Simulation summary

PET-OMat-S (machine-learned potential) predicts that As3Nb3PSb2Ta3 (C2, No. 5) has a volume per atom of 18.7 Å³ per atom. HISS gives SeTi2 (P63/mmc, No. 194) a volume per atom of 17.0 Å³ per atom. As measured, SeTi2 (Pnnm) has a volume of 16.46 Å³/atom (diffraction). PBEsol gives Mn2GaGe (Fm-3m) a net magnetic moment μ of 0.65 μB per atom. r2SCAN predicts that Li3Se2Te2V (Cmm2, No. 35) has a calculated minimum vertical band gap of 1.542 eV. PBEsol predicts that Sc2S3 (scandium(III) sulfide) (R-3c, No. 167) has an ε(0) of 23.0. HSE06 predicts that NiRu2W (P4/mmm, No. 123) (-1% strain applied along the [001] axis) (remark: without LO-TO splitting) has a maximum zone-center phonon frequency (no LO-TO splitting) of 256 cm⁻¹. HISS predicts that ordered Cd0.25Hg0.75Te (R3m, No. 160) (at 1.5 GPa) has a calculated Eg of 0.64 eV. r2SCAN predicts that HfZrMoN2 (R3m) has a volume per atom of 13.0 Å³ per atom. PBEsol predicts that H2HfSe (Pmn21, No. 31) (-2% strain applied along the [100] axis) has a N(E) within ~0.2 eV of EF of 0.012 states/eV per atom, an energy difference ΔE with respect to the unstrained lattice of 3.291 meV/atom and an axial stress under uniaxial loading (tensile positive) of -4.622 GPa. PBEsol+SOC predicts that Ba2Cu2MnO2Se2 (I4/mmm, No. 139) has a net magnetic moment μ of 0.52 μB per atom. r2SCAN gives H6Mo5W (P-62m, No. 189) a volume per atom of 8.7 Å³ per atom. SevenNet-l3i5 (machine-learned potential) gives SiV2 (I4/mcm, No. 140) (in the Mo2Si lattice) (remark: without LO-TO splitting) a maximum zone-center phonon frequency (no LO-TO splitting) of 407 cm⁻¹. PBEsol+SOC gives FeLuOY2 (P4/mmm, No. 123) (at 15 GPa) a N(E) within ~0.2 eV of EF of 1.067 states/eV per atom, a maximum local spin moment of 2.280 Bohr magnetons and a maximum absolute site-resolved orbital moment m_orb of 0.090 Bohr magnetons. r²SCAN+SOC predicts that NbPd2 (Immm, No. 71) (at 2 GPa) has a volume per atom of 15.4 Å³ per atom. rVV10 predicts that LiScCl4 (P2/m) (remark: doubtful) has an electron effective mass of 1.49 m_0. MS1 predicts that Pt2Si (I4/mmm) has a volume per atom of 15.2 Å³ per atom. In the lab, Pt2Si (I4/mmm) shows a volume of 15.49 Å³/atom (diffraction). PBEsol gives Na2O4PTl (Imm2, No. 44) a volume per atom of 14.8 Å³ per atom. PET-OMat-S+D3(BJ) (machine-learned potential) predicts that Cu2SSe3SiZn (Cm, No. 8) has a volume per atom of 20.0 Å³ per atom. HSE12 predicts that CGeSi (Imm2, No. 44) (-1.5% strain applied along the [100] axis) has an energy difference ΔE with respect to the unstrained lattice of 3.021 meV/atom and an axial stress under uniaxial loading (tensile positive) of -4.625 GPa. AFQMC predicts that AgI (silver iodide) (P-3m1, No. 164) has a cohesive energy Ec of 2.471 eV per atom. In the lab, AgI (phase not stated) shows a cohesive energy of 109 kcal/mol (four-coordinate structure). CAM-B3LYP predicts that CdMg4O6Zn (C2/m, No. 12) has a calculated Eg of 7.52 eV. TASK predicts that Co3CuPt2 (P2/m, No. 10) has a N(E) within ~0.2 eV of EF of 0.789 states/eV per atom, a spin polarisation in the vicinity of the Fermi level of -72.49 % and a maximum local spin moment of 2.134 Bohr magnetons. r²SCAN+D3(BJ) predicts that SO2 (sulfur dioxide) (P1, No. 1) (at 0.5 GPa) (remark: without LO-TO splitting) has a maximum zone-center phonon frequency (no LO-TO splitting) of 1313 cm⁻¹. In the lab, SO2 (Aea2) at ambient pressure shows a highest zone-centre phonon of 1322 cm⁻¹ (infrared absorption). PBEsol predicts that CdSe4Sn3 (P4/mmm, No. 123) (under +4.5% shear between [100] and [001]) (remark: without LO-TO splitting) has a maximum zone-center phonon frequency (no LO-TO splitting) of 147 cm⁻¹.